Computed values

We ran DFT-PBEsol on ordered Sn$_{0.5}$Si$_{0.5}$O$_{2}$ (C222$_{1}$) and found that its a-axis length is 7.208 Å, its unit-cell parameter b is 7.237 Å, its lattice parameter c is 7.474 Å, its ρ is 3.591 g cm⁻³, its average nearest-neighbour interatomic distance is 1.688 Å and its shortest interatomic distance is 1.636 Å.
We ran DFT-PBE on AgCuSc$_{2}$ (Fm$\bar{3}$m) and found that its formation energy from the elements is -0.27 eV atom⁻¹.
When a neutral Se-on-Te antisite defect (Se$_\text{Te}$) in TeSe$_{5}$ (P1) (30-atom cell, Te-rich) is calculated with PBE+rVV10L (remark: doubtful: it includes the strain energy of another functional's geometry), the energy of formation is 0.07 eV.
We ran WC on substitutional Ag on the Au site (Ag$_\text{Au}$) in AuMg$_{5}$ (R32) (1 in 4) (remark: doubtful) and found that its density of states N(E) averaged over approximately E$_{F}$ ± 0.4 eV is 0.343 states/eV per atom.
When HfTi3Si2Ge2 (Pm) is calculated with PET-OMat-S (machine-learned potential), the Hill-averaged shear modulus G$_{H}$ is 73.25 GPa, the polycrystalline Young's modulus (Hill) is 186.3 GPa and the Poisson's ratio (Hill) is 0.272.
When Al$_{2}$GaCo$_{2}$ (P3m1) is calculated with DFT-PBEsol, the a-axis length is 3.980 Å and the lattice parameter c is 4.826 Å.
When IrCu (R-3m) is calculated with DFT-PBEsol, the density of states N(E) averaged over approximately E$_{F}$ ± 0.2 eV is 1.157 states/eV per atom and the average Fermi velocity is 3.725 10⁵ m/s.
When a neutral Ge vacancy (site 2 of 2) in Ge3Si3N8 (C2) (28-atom cell) is calculated with DFT-PBEsol, the total spin moment m$_{s}$ of the cell is 4 Bohr magnetons and the largest single-site spin moment (m$_{max}$) is 0.249 Bohr magnetons.
When an ultrathin sheet of gamma-InSe (1 layer) is calculated with PBE+D3(BJ), the cleavage energy E$_{cl}$ is 0.30 J m-2.
When ordered Ta$_{0.5}$Nb$_{1.5}$O$_{5}$ (P1) is calculated with DFT-r2SCAN, the conduction-band effective mass is 1.41 m₀.
In experiments on ZnTe (P63mc), the band gap is 2.3 eV (nanostructure, micro-photoluminescence of single nanowires at room temperature). We ran HSE06@PBE on the wurtzite ZnTe (10$\bar{1}$0) surface (11.1 Å film) and found that its computed smallest direct gap is 2.558 eV.
We ran WC on an ultrathin sheet of CoZnBr$_{4}$ and found that its magnetization M is 0.50 μ_B/atom.
In experiments on PbTe (Fm-3m), the volume is 33.60 Å³/atom (diffraction). We ran MACE-MPA-0 (machine-learned potential) on rock-salt PbTe and found that its V/N is 35.4 Å3/atom.
Experimentally, SnO2 (P42/mnm) has a volume of 11.92 Å³/atom (diffraction). When rutile SnO$_{2}$ (P4$_{2}$/mnm) is calculated with DFT-PBEsol, the V/N is 12.2 Å3/atom.
We ran MACE-MPA-0 (machine-learned potential) on Fe2Ni3 (R-3m) (remark: without LO-TO splitting) and found that its highest-frequency Γ mode without LO–TO splitting is 269 cm⁻¹.
We ran rev-vdW-DF2 on 1T-HfSe2 (P-3m1) and found that its conduction-band effective mass is 0.40 m₀.
When substitutional Ge on the Sb site (Ge$_\text{Sb}$) in Bi$_{2}$SbSe$_{3}$ (P$\bar{3}$m1) (1 in 4) is calculated with DFT (LDA), the density of states N(E) averaged over approximately E$_{F}$ ± 0.4 eV is 0.533 states/eV per atom.
We ran DFT-PBEsol on a (110) film of NaYAgIn (about 8 Å thick, with Zn for the outermost In) and found that its density of states N(E) averaged over approximately E$_{F}$ ± 0.2 eV is 0.853 states/eV per atom.
When a sheet of CuBr2 (C2/m) (4 layers) is calculated with PBEsol+D3(BJ), the workfunction is 5.78 eV.
When Hg$_{4}$Au$_{3}$AgTe$_{4}$I$_{4}$ (Pm) is calculated with DFT-PBEsol, the formation energy from the elements is -0.16 eV atom⁻¹.
We ran HSE06@PBE on SnGeSSe (Pm) and found that its computed smallest direct gap is 1.591 eV.
We ran DFT (LDA) on a (001) thin film of PbF$_{2}$ (about 8 Å thick, with Cd for the outermost Pb) and found that its IP is 7.59 eV.
When AsSbSTe2 (C2/m) is calculated with PET-MAD-S 1.6 (machine-learned potential), the V/N is 29.3 Å3/atom.
When ordered Hf$_{0.75}$Zr$_{0.25}$SiS (I4mm) is calculated with DFT-PBE, the formation energy from the elements is -1.16 eV atom⁻¹.
We ran MACE-MPA-0+D3(BJ) (machine-learned potential) on ordered Sn$_{0.5}$Si$_{1.5}$Ge$_{3}$Pb (P31m) and found that its V/N is 25.3 Å3/atom.
We ran DFT-PBE on a neutral Se-on-S antisite in Zn2SSe (P-4m2) (under +3% of biaxial strain in the (001) plane, 32-atom cell) and found that its computed largest spacing between adjacent energy levels near the Fermi level is 1.274 eV and its computed occupied-unoccupied gap is 1.274 eV.
When the AgAu$_{3}$ (010) surface (C2/m) (8.6 Å film) is calculated with PW91, the density of states N(E) averaged over approximately E$_{F}$ ± 0.2 eV is 0.253 states/eV per atom.
We ran RPBE on the (11-20) surface of PtNiSi (P3m1) (3.9 Å film) (remark: doubtful: it includes the strain energy of another functional's geometry) and found that its E$_{surf}$ is 1.63 J m-2.
We ran PET-OMat-S (machine-learned potential) on Mo$_{2}$NbWTa$_{2}$C$_{3}$N$_{3}$ (Cm) and found that its formation energy from the elements is -0.47 eV atom⁻¹.
We ran MACE-MPA-0 (machine-learned potential) on lacunar spinel GaMo$_{4}$Se$_{8}$ and found that its formation energy from the elements is -0.60 eV atom⁻¹.
When the AlSc$_{2}$N$_{3}$ (001) surface (Cmcm) (4.3 Å film) is calculated with LAK, the electron affinity χ is 1.89 eV.
When a sheet of ScSbSeTe2 (R3m) (1 layer) is calculated with DFT (LDA) (remark: doubtful), the electron affinity χ is 4.90 eV.